DFT results

T-La2CuO4 in I4/mmm, +1.2% biaxial strain in the (110) plane by PBEsol -> volume 13.3 Å³/atom [experiment: unstrained La2CuO4 (Cmce): volume = 13.63 Å³/atom (diffraction)]
HfTa2C3 in P-3m1 by LDA -> density of states within about 0.2 eV of the Fermi level 0.277 states/eV per atom
ordered Hg0.25Zn0.75Se0.5Te0.5 in P3m1, (0001)-plane biaxial strain: +3%, cell clamped out of plane by HSE06+D3(BJ) -> calculated smallest direct gap 0.423 eV
antifluorite magnesium germanide in Fm-3m by LDA -> Poisson's ratio (Hill average) 0.185, longitudinal speed of sound in a polycrystal 6.065 km/s, transverse speed of sound in a polycrystal 3.771 km/s, elastic Debye temperature 447.9 K [experiment: Debye temperature = 363 K (300 K)]
cubic chromium nitride by PBEsol (remark: not the ground state) -> density of states within about 0.2 eV of the Fermi level 1.171 states/eV per atom, mean Fermi velocity 2.484 10⁵ m/s, spin polarisation near the Fermi level 57.63 %, largest spin moment on one atom 1.632 μB [experiment: ordered moment = 2.4 μB (for Cr, in the orthorhombic phase below the Néel point, by neutron diffraction)]
B1 strontium selenide by PET-OMat-S (machine-learned potential) -> volume 31.3 Å³/atom [experiment: volume = 30.23 Å³/atom (diffraction)]
GaTe, sheet by HSEsol -> ionization potential 5.81 eV
MoVS2Se2 in P-6m2 by r²SCAN -> density of states within about 0.2 eV of the Fermi level 0.274 states/eV per atom, spin polarisation near the Fermi level -45.36 %, largest spin moment on one atom 0.972 μB
AlCl3 (aluminum chloride), free-standing 2D crystal, -1% equibiaxial in-plane strain by PBE0@PBE -> calculated band gap 7.86 eV
GePdO2 in Imma by AM05 -> density of states within about 0.4 eV of the Fermi level 0.186 states/eV per atom
ordered NiGe0.5Si0.5 in Pmn21, +1.5% (001) biaxial strain by PET-MAD-S 1.6 (machine-learned potential) -> volume 12.7 Å³/atom
ordered SnSe0.5Te1.5 in P3m1 by r²SCAN (remark: doubtful) -> density of states within about 0.4 eV of the Fermi level 0.513 states/eV per atom
LaNdCuO4 in I4mm by PBEsol -> calculated band gap 0.00 eV
zincblende aluminum phosphide, [110] axis strained uniaxially by +1.6% by PBE -> mean electronic relative permittivity 8.100, long-wavelength refractive index (mean over directions) 2.846 [experiment: unstrained AlP (cubic, F-43m): electronic permittivity = 7.6; unstrained AlP (sphalerite, F-43m): refractive index = 3.1 (298 K, far infrared, below TO phonon (static))]
rh-indium oxide, -1% (0001) biaxial strain by WC -> calculated smallest direct gap 0.965 eV [experiment: unstrained In2O3 (bixbyite, Ia-3): band gap = 2.9 eV (direct)]
ZrSn2S6 in P-3m1 by rev-vdW-DF2 -> calculated smallest direct gap 1.425 eV
half-Heusler TiCoAs in F-43m, under 5 GPa by PBE -> lowest optical phonon at the zone centre (negative if imaginary) 259.8 cm⁻¹
V2Al in P42/mnm, (001)-plane biaxial strain: -3.6%, cell clamped out of plane by PET-OMat-S (machine-learned potential) -> energy relative to the unstrained cell 43.91 meV/atom, mean in-plane stress, positive in tension -15.17 GPa
Ta2V3MoC6 in P3m1 by PBEsol -> density of states within about 0.4 eV of the Fermi level 0.465 states/eV per atom
TaTiGe2 in Immm by PBEsol -> calculated band gap 0.00 eV
gamma-gallium selenide, +1.5% (0001) biaxial strain by PET-OMat-S+D3(BJ) (machine-learned potential) -> volume 25.0 Å³/atom [experiment: unstrained GaSe (P63/mmc): volume = 24.24 Å³/atom (diffraction)]
Tl6SiGeF14 in Cmmm, at 4.5 GPa by r²SCAN -> lattice constant a 10.75 Å, lattice constant b 10.78 Å, lattice constant c 5.796 Å, density 7.877 g/cm³, mean distance to the nearest neighbour 2.103 Å, shortest distance from Si to its first shell of neighbours 1.691 Å
HfTa in C2/m by PBEsol -> volume 19.4 Å³/atom
NiAs-type SnCu, [0001] axis strained uniaxially by -3% by LDA -> calculated band gap 0.00 eV